DFT results

[HSE] TiV2NbO8 (No. 6), +2% biaxial strain parallel to (010): net moment = 0.2 μB per atom
[PBE+D3(BJ)] TiSnS4 (No. 156): hole mass (harmonic mean over directions) = 0.754 m_e
[GGA-PBEsol] cubic RbPbI3 (Pm-3m): elastic constant C44 = 2.83 GPa, Poisson's ratio (Hill average) = 0.323, longitudinal speed of sound in a polycrystal = 2.408 km/s, transverse speed of sound in a polycrystal = 1.231 km/s, elastic Debye temperature = 112.3 K
[HSE06@PBE] CHfSiO6 (No. 1), +2% biaxial strain parallel to (100): calculated band gap = 6.7 eV
[r²SCAN] Zr3Si (No. 86): energy of formation = -0.6 eV per atom [observed: formation enthalpy = -52 kcal/mol (single crystal, 298.15 K)]
[PET-OMat-S (machine-learned potential)] FePd6In (P4/mmm): elastic constant C44 = 73.74 GPa, Poisson's ratio (Hill average) = 0.345, longitudinal speed of sound in a polycrystal = 4.447 km/s, transverse speed of sound in a polycrystal = 2.165 km/s, elastic Debye temperature = 290.2 K
[r²SCAN] γ′-AlNi3 (Pm-3m): volume = 11 Å³ per atom
[GGA-PBE] B2 AuLu (Pm-3m): density of states within about 0.2 eV of the Fermi level = 0.488 states/eV per atom, mean Fermi velocity = 7.238 10⁵ m/s
[LDA] Co3Au3Sn2 (No. 166): net moment = 0.4 μB per atom
[r²SCAN] Mg3ZnO4 (No. 166), +0.5% uniaxial deformation along [11-20]: volume = 9 Å³ per atom
[MACE-MPA-0 (machine-learned potential)] Mo6GaAl (Pm-3): energy of formation = -0.2 eV per atom
[LDA] InGaSeTe (No. 160): lowest optical phonon at the zone centre (negative if imaginary) = 42.10 cm⁻¹
[PET-MAD-S 1.6 (machine-learned potential)] MoS2, isolated sheet, both in-plane lattice constants changed by +1.5%: lowest optical phonon at the zone centre (negative if imaginary) = 255.5 cm⁻¹
[PBE+D3(BJ)] SiS2-type BeBr2, -1.5% uniaxial deformation along [001]: lattice constant a = 5.508 Å, lattice constant b = 10.49 Å, lattice constant c = 5.416 Å, density = 3.584 g/cm³, mean distance to the nearest neighbour = 2.185 Å, shortest distance from Br to its first shell of neighbours = 2.185 Å [observed: BeBr2 (Ibam): a = 5.569, b = 10.405, c = 5.543 Å (diffraction, on the paper's own axes); unstrained BeBr2 (Ibam): density = 3.47 g/cm³ (printed as specific gravity)]
[MACE-MPA-0 (machine-learned potential)] Ga3AlAsSb3 (No. 156): elastic constant C44 = 23.43 GPa, Poisson's ratio (Hill average) = 0.282, Vickers hardness (empirical estimate) = 4.029 GPa, longitudinal speed of sound in a polycrystal = 4.215 km/s, transverse speed of sound in a polycrystal = 2.322 km/s, elastic Debye temperature = 252.6 K
[LDA] WMoCSi (No. 25): volume = 12 Å³ per atom
[GFN1-xTB (tight binding)] InAlP2 (P-4m2), -1% biaxial strain in the (001) plane: energy relative to the unstrained cell = 1.306 meV/atom, mean in-plane stress, positive in tension = -0.883 GPa
[B3PW91] zinc-blende AlAs (F-43m): calculated smallest direct gap = 3.289 eV [observed: smallest direct gap = 3.13 eV (Gamma-Gamma)]
[LDA] LaYSc2O6 (No. 8), +2% biaxial strain parallel to (001): volume = 13 Å³ per atom
[PBE+U] Ag2NiV3O10 (No. 6): volume = 14 Å³ per atom
[PET-OMat-S (machine-learned potential)] InGa2Al2Sb5 (No. 160), strained +1.8% in shear between [11-20] and [1-100]: energy relative to the unstrained cell = 0.850 meV/atom, shear stress = 0.483 GPa
[r²SCAN] ZnO (No. 186): hole mass (harmonic mean over directions) = 0.535 m_e [observed: ZnO (wurtzite, P63mc): hole mass = 0.59 m_e (single value)]
[GGA-PBE] LiNiO6Br (No. 149): mean electron mass = 1.69 electron masses
[MACE-MPA-0 (machine-learned potential)] Au3TaS2Te2 (No. 35): bulk modulus = 20 GPa
[MACE-MPA-0 (machine-learned potential)] SrCaNb2O6 (No. 123): shear modulus (Hill average) = 68.16 GPa, Young's modulus (Hill average) = 181.7 GPa, elastic constant C11 = 353.7 GPa, elastic constant C12 = 97.74 GPa, elastic constant C13 = 93.84 GPa, elastic constant C33 = 354.5 GPa
[Stillinger-Weber (force field)] HgCd2Zn2S5 (No. 160): volume = 23 Å³ per atom
[GGA-PBEsol] HfZr3O8 (No. 47): volume = 11 Å³ per atom
[PET-OMat-S (machine-learned potential)] LaVO2S (No. 123): shear modulus (Hill average) = 54.04 GPa, Young's modulus (Hill average) = 141.6 GPa, elastic constant C11 = 241.6 GPa, elastic constant C12 = 139.6 GPa, elastic constant C13 = 32.76 GPa, elastic constant C33 = 242.6 GPa
[HSE06@PBE] RbInS2 (No. 122): calculated band gap = 2.8 eV
[r²SCAN] Ir2Cl3Br3 (Pm): mean electron mass = 1.22 electron masses
[GGA-PBE] KCuH2Te2 (Pm), on the lattice of KNaH2Te2: mean distance to the nearest neighbour = 1.918 Å, mean distance from the Cu site to its 10 nearest neighbours = 3.034 Å
[r²SCAN] InC (No. 186): volume = 17 Å³ per atom